Computed values

Q: What does PBE give for ordered Sc0.25Ga0.25Al0.5N [P-42m] (under 15 GPa pressure)?
A: The V/N is 11.2 Å3/atom.

Q: What does PBEsol give for Pb2TiSnO6 [P4/mmm]?
A: The CBM effective mass is 0.29 m_e.

Q: What does MACE-MPA-0+D3(BJ) (machine-learned potential) give for Mg2CdZn3O6 [Cm] (under uniaxial strain of -2.25% in the [001] direction)?
A: The strain energy per atom is 1.769 meV atom⁻¹ and the uniaxial stress σ (positive in tension) is -1.930 GPa.

Task: estimate the PET-MAD-S 1.6 (machine-learned potential) result for Ru2Pb3 [P-4c2].
Answer: V/N 21.2 Å3/atom

When SnS1.25Se0.75 (alloy, P-3m1) is measured, the optical gap is 1.71 eV (300 K, piezoreflectance).
Task: estimate the HSE06@PBE result for ordered SnS1.25Se0.75 [Cm].
Answer: theoretical band gap 1.19 eV

Q: What does PBE give for HfAlC2 [R-3m] (+1% (0001) biaxial strain)?
A: The V/N is 11.5 Å3/atom.

Task: estimate the r2SCAN result for ZrMoMn2Ru4 [R-3m] (+1.5% (0001) biaxial strain).
Answer: electronic DOS in a window of about ±0.2 eV centered on the Fermi energy 0.643 states/eV per atom, spin polarization near E_F 68.07 % and maximum atom-resolved spin moment 3.775 Bohr magnetons

Task: estimate the PBE result for K2TaBiO6 [P4/mmm].
Answer: volumetric mass density 6.588 g cm⁻³, average nearest-neighbor distance 2.205 Å, cell parameter a 4.136 Å, c 8.310 Å and mean distance d_avg of the 6 nearest atoms from the Bi site 2.108 Å